Simulation summary

lithium bifluoride (LiHF2) in R-3m by SevenNet-l3i5 (machine-learned potential) -> V/N 9 Å³ per atom
Na4BrF3 in Pm-3m by DFT-r2SCAN -> V/N 17 Å³ per atom
ordered In0.25Ga0.25Al0.5Sb in R3m by DFT-PBEsol -> V/N 30 Å³ per atom
ordered Hf0.5Ti0.5Si2 in Amm2 by DFT-PBE -> V/N 15 Å³ per atom
ordered Zn0.25Cd0.75Te0.25Se0.75 in R3m by PET-OMat-S (machine-learned potential) -> V/N 30 Å³ per atom
ZrSnS2Se2 in Pm by PBE+D3(BJ) -> V/N 24 Å³ per atom
AlTaCSi in R3m by DFT-PBE -> V/N 13 Å³ per atom
SnGeSi4 in C222_1 by AM05 -> V/N 23 Å³ per atom
ZrNb3B8 in P6/mmm by DFT-PBEsol -> V/N 9 Å³ per atom
Tl2ZnICl3 in P2_1 by PET-OMAD-S (machine-learned potential) -> V/N 31 Å³ per atom
sodium tellurite (Na2TeO3) in P-3 by MACE-MPA-0 (machine-learned potential) -> V/N 16 Å³ per atom; vs lab value: Na2TeO3 (P21/c): volume 14.67 Å³/atom (diffraction)
chromium tantalate (CrTaO4) in I4_1md by CHGNet 0.3.0 (machine-learned potential) -> V/N 11 Å³ per atom